| formula | space group | case | theory | computed band gap [eV] | measured |
|---|---|---|---|---|---|
| α-NaVO3 | C2/c, no. 15 | - | r2SCAN meta-GGA | 3.62 | band gap = 3.1 eV (powder, 295 K, diffuse reflectance) |
| YGe(100) | Pnma, no. 62 | 15.8 Å film | DFT-LDA | 0.00 | bulk YGe (Cmcm): band gap = 0 eV (metallic, no gap) |
| AuCu(001) | I4_1/amd, no. 141 | 12.0 Å film | HSE06 hybrid DFT | 0.00 | - |
| Ca3Au6Si5Ge | Fmm2, no. 42 | - | DFT-LDA | 0.00 | - |
| PbI2 | P3m1, no. 156 | 2D sheet, 3 layers | HSE06 hybrid DFT | 3.08 | PbI2 (R-3m): band gap = 2.98 eV (film, 1 layer, scanning tunnelling spectroscopy) |
| CoTi2S4(001) | C2/m, no. 12 | 5.1 Å film | PBEsol+DMFT | 0.00 | - |
| ZrTiTe2Se2 | P2/m, no. 10 | - | HSE06+D3(BJ) | 0.00 | - |
| Ca2MoN3 | P-1 | (100) surface, 9.8 Å film | HSE06 hybrid DFT | 1.37 | - |
| PtAl4Ge(101) | P4/mmm, no. 123 | 3.4 Å film | HISS+SOC | 0.00 | - |
| SrMgC4 | C2/m, no. 12 | - | HSE06 hybrid DFT | 2.95 | - |
| TiPd3(100) | I4/mmm, no. 139 | 7.7 Å film | r2SCAN+rVV10 | 0.00 | - |
| Li2TlAsSe2S2 | Fmm2, no. 42 | - | SCAN0 | 3.03 | - |